Computed values

Mo6InS8 Chevrel phase; GFN1-xTB (tight binding); density of states within about 0.4 eV of the Fermi level 0.729 states/eV per atom
hexagonal Mg2Ni, under an applied pressure of 15 GPa; PBE; density of states within about 0.4 eV of the Fermi level 0.440 states/eV per atom
Te (C2/m, No. 12); PBE+D3; density of states within about 0.4 eV of the Fermi level 0.549 states/eV per atom; energy relative to the P3121 structure 25.64 meV/atom
HfWC2 (P4/mmm, No. 123); PBE; density of states within about 0.4 eV of the Fermi level 0.361 states/eV per atom
Zr2Nb4C3N3 (P3m1, No. 156), +2.4% biaxial strain parallel to (10-10); PBEsol; density of states within about 0.4 eV of the Fermi level 0.325 states/eV per atom
TaW5N6 (Pm, No. 6), +1.6% biaxial strain parallel to (001); r2SCAN; density of states within about 0.4 eV of the Fermi level 0.450 states/eV per atom; energy relative to the unstrained cell 9.199 meV/atom; mean in-plane stress, positive in tension 8.859 GPa
CuCo2P2I2 (F-43m, No. 216); PBE (remark: doubtful); density of states within about 0.4 eV of the Fermi level 0.554 states/eV per atom; spin polarisation near the Fermi level -36.96 %
Y3Sc2InP6 (P3m1); r2SCAN; density of states within about 0.4 eV of the Fermi level 0.116 states/eV per atom; shear modulus (Hill average) 53.97 GPa; Young's modulus (Hill average) 135.6 GPa; elastic constant C11 169.6 GPa; elastic constant C12 51.73 GPa; elastic constant C13 57.74 GPa
NbMo2WSe8 (Pmm2); r2SCAN+D3(BJ); density of states within about 0.4 eV of the Fermi level 0.304 states/eV per atom
Pb5HgSe5Te (P3m1); LDA; density of states within about 0.4 eV of the Fermi level 0.086 states/eV per atom
ZnFeCr4S8 (F-43m, No. 216); r2SCAN (remark: not the ground state; doubtful); density of states within about 0.4 eV of the Fermi level 0.210 states/eV per atom; spin polarisation near the Fermi level -90.13 %
AuMn (Pm-3m, No. 221); r2SCAN; density of states within about 0.4 eV of the Fermi level 0.424 states/eV per atom; highest zone-centre vibration of the computed cell 178.3 cm⁻¹; largest spin moment on one atom 4.220 μB; vs experiment: AuMn (CsCl type, tetragonally distorted at room temperature, P4/mmm): ordered moment = 4.6 μB (for Mn, extrapolated to 0 K)
GaB5P3As3 (P3m1), +0.5% uniaxial strain along [0001]; PBEsol; density of states within about 0.4 eV of the Fermi level 0.168 states/eV per atom
HfTaTi6Si8 (Pmm2, No. 25); PBEsol; density of states within about 0.4 eV of the Fermi level 0.588 states/eV per atom
Sn4S3SeTe4 (P3m1, No. 156); LDA (remark: doubtful: the average over energy may be far from the value at the Fermi level itself, and can even change the other way); density of states within about 0.4 eV of the Fermi level 0.393 states/eV per atom
NbSeS (P-3m1, No. 164); rev-vdW-DF2; density of states within about 0.4 eV of the Fermi level 0.727 states/eV per atom
Pt2Si (Pnma, No. 62), in the unit cell of Co2Si; r2SCAN; density of states within about 0.4 eV of the Fermi level 0.251 states/eV per atom
β-Fe2PO5 (I41/amd), +0.8% uniaxial strain along [001]; PBEsol; density of states within about 0.4 eV of the Fermi level 0.515 states/eV per atom; largest spin moment on one atom 3.545 μB; energy relative to the unstrained cell 0.250 meV/atom; uniaxial stress, positive in tension 1.090 GPa; vs experiment: unstrained Fe2PO5 (Pnma): ordered moment = 4.22 μB (for Fe, the larger of two iron sites, at 12.1 K)
HfNb3O8 (Immm, No. 71), under an applied pressure of 3 GPa; PBE; density of states within about 0.4 eV of the Fermi level 0.543 states/eV per atom
Fe3Co4Ni5 (P2/m, No. 10), [001]–[010] shear strain: +3%; PBEsol; density of states within about 0.4 eV of the Fermi level 0.911 states/eV per atom; spin polarisation near the Fermi level -41.93 %; largest spin moment on one atom 2.651 μB; energy relative to the unstrained cell 5.219 meV/atom; shear stress 5.275 GPa
Bi2Se (P-3m1, No. 164), +1% biaxial strain parallel to (10-10); r2SCAN (remark: doubtful); density of states within about 0.4 eV of the Fermi level 0.445 states/eV per atom; energy relative to the unstrained cell 1.050 meV/atom
TaNbC (P3m1, No. 156), ordered P3m1 structure with 40% unlike-atom pairs; PBEsol; density of states within about 0.4 eV of the Fermi level 0.381 states/eV per atom
RuNiCo (P3m1, No. 156), in the unit cell of RuIrCo; PBEsol (remark: doubtful); density of states within about 0.4 eV of the Fermi level 1.451 states/eV per atom; largest spin moment on one atom 1.803 μB
LiLaVAs2 (Pmmm), spins alternating (001) planes; WC; density of states within about 0.4 eV of the Fermi level 0.631 states/eV per atom; largest spin moment on one atom 2.026 μB
HfNbGe2O8 (I-4m2, No. 119); PBE (remark: doubtful); density of states within about 0.4 eV of the Fermi level 0.306 states/eV per atom
Hf2WMoO8 (Cmmm); PBEsol; density of states within about 0.4 eV of the Fermi level 0.410 states/eV per atom; spin polarisation near the Fermi level -11.51 %; largest spin moment on one atom 1.852 μB
HfNb2TiO8 (Pmm2); PBEsol (remark: doubtful); density of states within about 0.4 eV of the Fermi level 0.562 states/eV per atom; spin polarisation near the Fermi level 21.12 %
Ba3TaTi2O9 (Cmmm); PBEsol; density of states within about 0.4 eV of the Fermi level 0.189 states/eV per atom; shear modulus (Hill average) 110.5 GPa; Young's modulus (Hill average) 274.6 GPa
Nb3MoS8 (P-6m2, No. 187); vdW-DF-cx (remark: doubtful); density of states within about 0.4 eV of the Fermi level 0.533 states/eV per atom
VTiGe2 (Pmmn), on the lattice of HfTiGe2; revPBE; density of states within about 0.4 eV of the Fermi level 0.778 states/eV per atom; spin polarisation near the Fermi level 10.56 %; largest spin moment on one atom 1.065 μB
ZrTiGe2 (Pmma, No. 51), +2% biaxial strain parallel to (001); SCAN; density of states within about 0.4 eV of the Fermi level 0.489 states/eV per atom
NiPdRh4S8 (F-43m, No. 216), +2.4% biaxial strain parallel to (001); PBE; density of states within about 0.4 eV of the Fermi level 0.633 states/eV per atom; energy relative to the unstrained cell 7.553 meV/atom; mean in-plane stress, positive in tension 2.811 GPa